[PET-OMat-S (machine-learned potential)] Ge5Si3 (P-4m2): lattice thermal conductivity (κxx + κyy + κzz)/3 at 300 K = 32.19 W/(m·K), phonon thermal conductivity κph in the plane normal to c at 300 K = 36.59 W/(m·K), c-axis phonon thermal conductivity κph at T = 300 K = 23.40 W/(m·K), mean phonon thermal conductivity κph at 300 K, excluding phonon-isotope scattering = 35.39 W/(m·K)
[AK13] InGa3AlN5 (R3m): effective mass of electrons = 0.22 m0
[HSE12s] orthorhombic nickel germanide (Pnma): average volume per atom = 13.1 Å3/atom [observed: volume = 13.40 Å³/atom (diffraction)]
[PBEsol] Ba2AuAs (R3m): speed of sound (shear waves, polycrystal) = 1.439 km/s, Debye characteristic temperature from elastic data = 144.8 K